DFT results

[rev-vdW-DF2] cinnabar (mercuric sulfide): calculated smallest direct gap = 1.179 eV; vs observed: band gap 2.1 eV (red form)
[r²SCAN] orthorhombic LaInO3 in Pnma, +2.4% biaxial strain in the (001) plane, other dimensions held: calculated smallest direct gap = 3.127 eV
[MN12-SX] As2SSe2 in C2/m: calculated smallest direct gap = 1.451 eV, hole effective mass (harmonic mean over directions) = 0.476 m_0, median photon energy of the optical transitions = 3.738 eV
[TM] CaBi2O6 in P-31m: calculated smallest direct gap = 1.713 eV
[HSE06@PBE] HfSn4Se10 in P-3m1, (0001) biaxial strain, ε = -1%: calculated smallest direct gap = 1.594 eV
[HSE] La3Y2GaO9 in P3m1: calculated smallest direct gap = 2.697 eV
[GGA-PBEsol] ordered Mg0.4Hg0.6S in I-4m2: calculated smallest direct gap = 0.659 eV
[GGA-PBEsol] Sc2Al3InN6 in P1: calculated smallest direct gap = 2.959 eV
[MGGAC] Al3B2Sb5 in I-4m2: calculated smallest direct gap = 0.733 eV
[PBEsol+SOC] hexalithium uranate in R-3m: calculated smallest direct gap = 1.814 eV
[GW (G0W0 from HSE06)] MgZn3Se4 in P-43m: calculated smallest direct gap = 3.178 eV
[r²SCAN0] monoclinic Cu2SiS3, at 2.5 GPa: calculated smallest direct gap = 3.738 eV; vs observed: Cu2SiS3 (Cc) at ambient pressure: band gap 2.56 eV (powder)
[mBJ] PbTi2SnO6 in Fm-3m, at 8 GPa: calculated smallest direct gap = 1.534 eV
[GLLB-SC] xenon in P63/mmc: calculated smallest direct gap = 10.80 eV; vs observed: Xe (solid, Fm-3m): band gap 9.3 eV (55 K)
[r²SCAN+rVV10] Al2Se5 in C2/m, at 4.5 GPa: calculated smallest direct gap = 1.849 eV
[HSE06+D3] C10H15N3O8 in P1: calculated smallest direct gap = 5.927 eV